Crystal	Space group	Case	measured	Theory	Remark	Result
YSc₂N₃	No. 164	(0001) in-plane biaxial strain of -1.5%	-	DFT-PBEsol	-	strain normal to the (0001) plane 0.716 %
InGa₄PSb₄	No. 160	(101̄0) in-plane biaxial strain of +3%	-	vdW-DF-cx	-	density of states within about 0.2 eV of the Fermi level 0.078 states/eV per atom
brannerite-type ZnV2O6	C2/m	-2.4% biaxial strain in the (001) plane	ZnV2O6 (monoclinic ambient phase, C2/m): a = 9.265, b = 3.524, c = 6.589 Å (300 K, powder XRD, on the paper's own axes); unstrained ZnV2O6 (C2): density = 4350 kg/m³	DFT-r2SCAN	-	lattice constant a 9.034 Å; lattice constant b 3.413 Å; lattice constant c 6.770 Å; density 4.458 g/cm³; mean distance to the nearest neighbour 1.739 Å; shortest distance from Zn to its first shell of neighbours 1.976 Å
Ni₂AgTe₄	No. 227	-	-	DFT-PBEsol	-	density of states within about 0.4 eV of the Fermi level 0.614 states/eV per atom
InBAsP	No. 31	-	-	PET-OMat-S (machine-learned potential)	-	lowest optical phonon at the zone centre (negative if imaginary) 61.22 cm⁻¹
GeBi₂Sb₂Te₇	No. 156	-	-	rev-vdW-DF2	doubtful: the gap is so narrow that the bands may be inverted	hole mass (harmonic mean over directions) 0.057 m_e
Ru4IrNi3	Fmm2	-3% biaxial strain in the (010) plane	-	DFT-PBE	-	density of states within about 0.2 eV of the Fermi level 1.357 states/eV per atom
ordered Hf₀.₅Ti₀.₅O₂	No. 125	(001) in-plane biaxial strain of -2.4%	-	DFT-PBEsol	-	mean in-plane stress, positive in tension -12.04 GPa
Zn₂AsBr	No. 156	-	-	DFT (LDA)	-	elastic constant C44 7.06 GPa; Poisson's ratio (Hill average) 0.368; longitudinal speed of sound in a polycrystal 3.416 km/s; transverse speed of sound in a polycrystal 1.562 km/s; elastic Debye temperature 181.7 K
columbite-type stannic oxide	-	at 6 GPa	-	DFT-PBE	doubtful	hole mass (harmonic mean over directions) 1.617 m_e
GeBiGa3Te7	P3m1	+1.5% biaxial strain in the (0001) plane	-	DFT-PBEsol	doubtful: the average over energy may be far from the value at the Fermi level itself, and can even change the other way	density of states within about 0.4 eV of the Fermi level 0.348 states/eV per atom
Fe₃CoPtNi	No. 99	-	-	DFT-PBEsol	-	density 11.29 g/cm³; mean distance to the nearest neighbour 2.474 Å; lattice constant a 2.641 Å; lattice constant c 10.13 Å; mean distance from the Pt site to its 12 nearest neighbours 2.651 Å
KBiO₂	No. 166	-	-	DFT-PBEsol	-	mean electron effective mass 0.34 m_e
SnSiSSe3	-	sheet	-	DFT-r2SCAN	-	mean distance to the nearest neighbour 2.481 Å; height between the outermost atoms 3.081 Å; lattice constant a 3.606 Å; lattice constant b 6.318 Å; mean distance from the Si site to its 6 nearest neighbours 2.470 Å
B2 NiGa	No. 221	-	volume = 12.09 Å³/atom (diffraction)	DFT-PBEsol	-	volume 12.0 Å³/atom
KLaCr₂O₆	No. 123	at 4 GPa	-	DFT-PBEsol	-	net magnetic moment 0.40 μB/atom
ordered Ba₀.₂₅Ca₀.₇₅O	No. 12	(010) in-plane biaxial strain of -2.25%	-	PET-OMat-S (machine-learned potential)	-	volume 15.7 Å³/atom
BaTiTe₂H₂	No. 25	(100) in-plane biaxial strain of +2.25%	-	DFT-PBE	-	lattice constant a 3.805 Å; lattice constant b 4.295 Å; lattice constant c 7.756 Å; density 5.795 g/cm³; mean distance to the nearest neighbour 2.374 Å; shortest distance from H to its first shell of neighbours 1.814 Å
lonsdaleite (carbon)	No. 194	-	-	r2SCAN+rVV10	-	energy relative to the R-3m structure 88.93 meV/atom
SrTe₂	No. 205	-	-	DFT-PBE	-	density 4.538 g/cm³; mean distance to the nearest neighbour 2.985 Å; lattice constant a 7.946 Å; mean distance from the Sr site to its 6 nearest neighbours 3.366 Å
Si₅Ge₂CSn₂	No. 44	-	-	DFT-PBE	-	density of states at the Fermi level 0.124 states/eV per atom
LiCa2ReO6	Fm-3m	-	-	DFT-r2SCAN	-	bulk modulus 114 GPa
HfSi₅C₆	No. 156	-	-	optB88-vdW	-	calculated band gap 1.08 eV
ordered W₀.₅Mo₀.₅O₃	-	sheet, in-plane ε_xx = ε_yy = +1.5%	-	DFT-PBEsol	-	energy relative to the unstrained cell 4.303 meV/atom; mean in-plane stress, positive in tension 3.052 N/m
stannite Cu2CdGeSe4	I-42m	-1.2% biaxial strain in the (001) plane	-	PBEsol+U	-	energy relative to the unstrained cell 1.499 meV/atom; mean in-plane stress, positive in tension -0.871 GPa
w-aluminum nitride	-	-	a = 3.111, c = 4.978 Å (wurtzite, bulk macrocrystals), density = 3.255 g/cm³ (hexagonal, 298 K)	DFT-r2SCAN	-	lattice constant a 3.105 Å; lattice constant c 4.975 Å; density 3.277 g/cm³; mean distance to the nearest neighbour 1.887 Å; shortest distance from Al to its first shell of neighbours 1.887 Å; longest distance from Al to its first shell of neighbours 1.899 Å
GaAl₅As₆	No. 25	(001) in-plane biaxial strain of +3%	-	PBE+D4	-	mean electron effective mass 0.08 m_e
aluminium niobate	No. 14	at 9 GPa	-	PW91	doubtful	mean electron effective mass 1.12 m_e
NbWMo2S8	Pmm2	-	-	GFN1-xTB (tight binding)	doubtful: it relaxed to a cell whose proportions differ from the given one's by over 8%	lowest optical phonon at the zone centre (negative if imaginary) 19.54 cm⁻¹
copper	No. 225	-	-	DFT-r2SCAN	-	density of states within about 0.2 eV of the Fermi level 0.281 states/eV per atom; mean Fermi velocity 11.56 10⁵ m/s
HfSnSe₄	No. 65	-	-	DFT-PBE	-	volume 27.7 Å³/atom
cesium germanium trichloride	No. 221	using the CsGeBr₃ cell parameters	-	TASK	-	calculated smallest direct gap 2.160 eV